First-principles data

Task: estimate the PBE result for SrCuTiO4 (space group No. 107).
Answer: calculated electronic band gap 0.00 eV

Task: estimate the PBE+D3(BJ) result for CdCl2-type NiCl2 (space group No. 166) (-1% (0001) biaxial strain).
Answer: calculated electronic band gap 0.99 eV
In experiments on unstrained NiCl2 (R-3m), the band gap is 4.7 eV (single crystal, 100 K, photoconductivity).

Task: estimate the GW (G₀W₀@PBE) result for SnSi2O6 (space group No. 5) (in the TiSi2O6 lattice).
Answer: calculated electronic band gap 6.11 eV

Q: What does PBE give for ordered Cd0.25Zn0.75S0.75Se0.25 (space group No. 8) (+0.8% (001) biaxial strain)?
A: The calculated electronic band gap is 1.44 eV.

Q: What does AM05 give for In3P2As (space group No. 8)?
A: The calculated electronic band gap is 0.23 eV.

Q: What does PBE0+D3(BJ)-ATM give for BaSrTi2O6 (space group P4mm) (+0.8% biaxial strain in the (001) plane)?
A: The calculated electronic band gap is 4.00 eV.
Experimentally, Ba0.5Sr0.5TiO3 (alloy, Pm-3m) has an optical gap of 3.96 eV (film).

Q: What does HSE06@PBE give for β-Si3N4 (space group P63/m) (started as P63)?
A: The calculated electronic band gap is 5.71 eV.
In experiments on Si3N4 (amorphous), the band gap is 5.0 eV (stoichiometric).

Q: What does PBE give for CsAgO (space group No. 139)?
A: The calculated electronic band gap is 1.46 eV.

Task: estimate the r2SCAN result for Al3As2Sb (space group No. 119).
Answer: calculated electronic band gap 1.49 eV

Task: estimate the PBE0@PBE result for ordered InGa0.5Al0.5O3 (space group No. 8) (+2% (001) biaxial strain).
Answer: calculated electronic band gap 3.67 eV

Task: estimate the B3LYP result for rutile SnO2 (space group No. 136).
Answer: calculated electronic band gap 3.07 eV
Measurements on SnO2 (P42/mnm) find a band gap of 3.7 eV (n-type).

Q: What does HSE06 give for ordered ScIn0.5Ga0.5O3 (space group No. 146)?
A: The calculated electronic band gap is 4.88 eV.

Task: estimate the GW (G₀W₀@LDA) result for RbNaHI (space group P4mm) (+1% uniaxial strain along [001]).
Answer: calculated electronic band gap 5.29 eV

Q: What does PBEsol give for BaMn2P2 (space group No. 139)?
A: The calculated electronic band gap is 0.00 eV.

Task: estimate the HSE06@PBE result for ZrSi3O8 (space group No. 143).
Answer: calculated electronic band gap 6.83 eV

Q: What does PBEsol give for TaW2Mo2C5 (space group No. 156) (shear strain of +4.5% between the [0001] and [1-100] directions)?
A: The calculated electronic band gap is 0.00 eV.